compound, space group, case, expt., functional, remark, volume [Å³ per atom]
delta-ZrH2, Fm-3m, -, ZrH2 (I4/mmm): volume = 9.25 Å³/atom (diffraction), rev-vdW-DF2, -, 9.1
tetragonal ordered Ta0.5Nb0.5Al3, "P4/mmm, #123", -, -, PET-OMat-S (machine-learned potential), -, 16.0
AuO2, Cmcm, +3% biaxial strain in the (001) plane, -, LDA, doubtful: it relaxed to a cell whose proportions differ from the given one's by over 8%, 12.0
GaAl6As6P, R3m, -, -, PBE, -, 23.2
orthorhombic HfSi2O6, "C222, #21", -, -, WC, -, 17.0
half-Heusler ScNiSb, F-43m, -, -, WC, -, 18.4
trigonal TiSi2NbC4, "P3m1, #156", -1.6% (0001) biaxial strain, -, PET-OMAD-S (machine-learned potential), -, 11.7
Fe3Co2Pt, P-3m1, -, -, PBE, -, 12.6
rhombohedral RuNi3GeSi3, "R3, #146", -, -, MACE-MPA-0 (machine-learned potential), -, 12.1
TlSbI4, Cmmm, -, -, PET-OMAD-S (machine-learned potential), -, 44.7
monoclinic NiCu3 intermetallic, "C2/m, #12", -, -, PET-OMat-S (machine-learned potential), -, 11.5
orthorhombic ordered Sn0.125Ge0.125Si0.75, "Amm2, #38", -0.8% [010] uniaxial strain, -, GFN1-xTB (tight binding), -, 23.2
half-Heusler LaPtBi, -, -, -, r2SCAN, -, 27.8
orthorhombic ordered Ni2Ge0.5Si0.5, "Pmmn, #59", -, -, MACE-MPA-0 (machine-learned potential), -, 11.4
monoclinic ordered PdGe0.25Si0.75, "Pm, #6", -, -, PBEsol, -, 14.9
AlN, Fm-3m, at 3 GPa, AlN (P63mc) at ambient pressure: volume = 10.43 Å³/atom (diffraction), MEAM (force field), -, 8.5
Pb3ZnS4, R-3m, at 4 GPa, -, PBEsol, -, 21.8
rhombohedral ordered AlP0.5Sb0.5, "R3m, #160", under 4 GPa, -, PET-OMat-S (machine-learned potential), -, 23.8
cubic ordered Hf0.75Ti0.25O2, "P-43m, #215", -, -, PBE, -, 10.9
hexagonal hafnium niobium nitride (HfNbN2), "P-6m2, #187", under 15 GPa, -, PBE, -, 10.7
tetragonal ordered Ge0.2Si0.8C, "I-4, #82", -, -, r2SCAN, -, 10.6
tetragonal zirconium platinum silicide (ZrPtSi), "P4/nmm, #129", -, "ZrPtSi (Pnma): volume = 16.17 Å³/atom (295 K, diffraction)", SevenNet-0 (machine-learned potential), -, 19.3
tetragonal potassium nickel zinc oxide (K2Ni4Zn2O7), "P42/mnm, #136", -, -, PBE+U, -, 12.5
orthorhombic ordered Sn0.2Si0.8C, "Imm2, #44", -3% (001) biaxial strain, -, GFN1-xTB (tight binding), -, 11.2